DFT results

## Sn4SiGe5 [Imm2]
DFT (PBEsol) results
K_0: 56 GPa

## Lu2BiSbO6 [#146]
rVV10 results
directional harmonic mean hole mass ⟨1/m_h*⟩⁻¹: 5.151 m_e
mixing enthalpy with respect to R3c LuBiO3 and R3c LuSbO3: 16.68 meV/atom

## alpha-HgS, +1% biaxial strain in the (0001) plane
HSE06+D3(BJ) results
calculated lowest direct bandgap: 2.224 eV
energy difference ΔE with respect to the unstrained lattice: 0.435 meV/atom
direction-averaged in-plane stress σ_ip (positive for tension): 0.394 GPa
expt.: unstrained HgS (P3121): band gap 2.0 eV (red form)

## Co2NbSi2 [#139], +2.4% biaxial strain in the (100) plane
r2SCAN meta-GGA results
remark: without LO-TO splitting
top zone-centre optical mode: 520 cm⁻¹

## Y3Sc2Ga2N7 [I4/mmm]
DFT (PBEsol) results
mean atomic volume: 12 Å3/atom

## Zn2Ni3In [R-3m]
DFT (PBEsol) results
remark: without LO-TO splitting
top zone-centre optical mode: 362 cm⁻¹

## Ga4AlP2Bi3 [#8]
PET-MAD-S 1.6 (machine-learned potential) results
G_VRH: 32.44 GPa
E_Hill: 80.77 GPa
ω_max(Γ) of the simulation cell: 387.3 cm⁻¹
ν (Hill average): 0.245
polycrystalline longitudinal elastic wave velocity v_l: 3.946 km s⁻¹
polycrystalline transverse sound velocity: 2.293 km s⁻¹

## AgAlS2 [#156], -1.5% biaxial strain in the (0001) plane
HSE06 hybrid DFT results
calculated electronic band gap: 2.8 eV
expt.: unstrained AgAlS2 (I-42d): band gap 3.13 eV (single crystal, room-temperature gap)